{"formula": "elpasolite Cs2NaLuBr6", "sg": "Fm-3m", "xc": "PBEsol+D3", "remark": "doubtful: it includes the strain energy of another functional's geometry", "formation energy [eV/atom]": -2.11}
{"formula": "ordered Mg0.5Hg0.5S", "sg": "R-3m", "case": "at p = 2 GPa", "xc": "HSE06", "volume [Å³/atom]": 23.3}
{"formula": "InAl3NSb3", "sg": "R3m", "xc": "LDA", "remark": "doubtful: it includes the strain energy of another functional's geometry", "formation energy [eV/atom]": -0.14}
{"formula": "CaCdAsH", "sg": "P63mc", "case": "+1.5% uniaxial strain along [11-20], other dimensions held", "xc": "r2SCAN", "calculated band gap [eV]": 1.48}
{"formula": "Ni4Zn3Al", "sg": "I4/mmm", "case": "at p = 5 GPa", "xc": "r²SCAN+rVV10", "density of states within about 0.2 eV of the Fermi level [states/eV per atom]": 0.322}
{"formula": "W5Pt", "sg": "Cmmm", "xc": "r2SCAN", "volume [Å³/atom]": 15.8}
{"formula": "zinc blende manganese monoxide", "xc": "MS1", "volume [Å³/atom]": 13.6, "observed": "MnO (Fm-3m): volume = 10.98 Å³/atom (diffraction)"}
{"formula": "Ti2PtCuIn2", "sg": "P-6m2", "xc": "BEEF-vdW", "formation energy [eV/atom]": -0.27}
{"formula": "InBr2Cl", "sg": "C2", "xc": "rVV10", "formation energy [eV/atom]": -1.16}
{"formula": "Ti2VC2N", "sg": "C2/m", "xc": "r2SCAN", "density [g/cm³]": 5.376, "mean distance to the nearest neighbour [Å]": 2.106, "mean distance from Ti to its 6 nearest neighbours [Å]": 2.124, "mean distance from V to its 6 nearest neighbours [Å]": 2.107}
{"formula": "RbLiTeI6", "sg": "P312", "xc": "HISS", "calculated smallest direct gap [eV]": 2.958, "shear modulus (Hill average) [GPa]": 3.86, "Young's modulus (Hill average) [GPa]": 10.09, "elastic constant C11 [GPa]": 17.77, "elastic constant C12 [GPa]": 7.17, "elastic constant C13 [GPa]": 6.13}
{"formula": "CaGeTeSe", "sg": "P2/m", "xc": "WC", "electron effective mass [m_e]": 0.20}